Simulation summary

At the DFT-PBEsol level, HfZr2Nb2N5 [Cm, monoclinic] (uniaxially strained by +1.5% along [010]) shows a V/N of 11.3 Å³ per atom.
According to DFT-PBE, SnGe [F-43m] has a V/N of 30.0 Å³ per atom.
According to PET-OMAD-S (machine-learned potential), Ba2ZrSnO6 [Fm-3m] (-1.5% uniaxial strain along [111]) has a V/N of 14.2 Å³ per atom.
According to DFT (r2SCAN), In4Al2P3Sb3 [Cm, monoclinic] has a V/N of 28.1 Å³ per atom.
At the DFT (LDA) level, hafnium diselenide (HfSe2) [P6_3/mmc, hexagonal] shows a V/N of 23.3 Å³ per atom.
At the PBE+U level, SrLaNi3O7 [Cm, monoclinic] shows a V/N of 14.4 Å³ per atom.
According to PET-OMAD-S (machine-learned potential), CaCuP [P6_3/mmc, hexagonal] (uniaxially strained by -1.5% along [0001]) has a V/N of 17.6 Å³ per atom.
According to DFT-PBE, orthorhombic sodium tantalate [Pnma, orthorhombic] (uniaxially strained by -1% along [001]) has a V/N of 12.1 Å³ per atom. When unstrained NaTaO3 (Pnma) is measured, the volume is 12.54 Å³/atom (diffraction).
At the DFT-PBE level, PbCaTi2O6 [P4/mmm] (at 4.5 GPa) shows a V/N of 11.8 Å³ per atom.
At the DFT-PBEsol level, paraelectric lithium niobate [R-3c, rhombohedral] (under 6 GPa) shows a V/N of 10.2 Å³ per atom. When LiNbO3 (R-3c) at ambient pressure is measured, the volume is 10.29 Å³/atom (diffraction).
According to GFN1-xTB (tight binding), Si4C3Ge [Pmm2, orthorhombic] (under 8 GPa) has a V/N of 13.6 Å³ per atom.
According to PET-OMat-S+D3(BJ) (machine-learned potential), AuScCl4 [C2/m] has a V/N of 26.3 Å³ per atom.
According to SevenNet-l3i5 (machine-learned potential), Ga3Te2S [P-3m1] has a V/N of 23.9 Å³ per atom.
At the MACE-MPA-0 (machine-learned potential) level, ScB5N6 [P3m1] shows a V/N of 7.1 Å³ per atom.
According to PET-OMat-S (machine-learned potential), silver chromium diselenide (AgCrSe2) [R3m, rhombohedral] (+1.5% (11-20) biaxial strain) has a V/N of 21.9 Å³ per atom. In experiments on unstrained AgCrSe2 (R3m), the volume is 20.66 Å³/atom (4 K, diffraction).
At the DFT-PBEsol level, ZrIr3Si3Ge [Pm, monoclinic] shows a V/N of 15.5 Å³ per atom.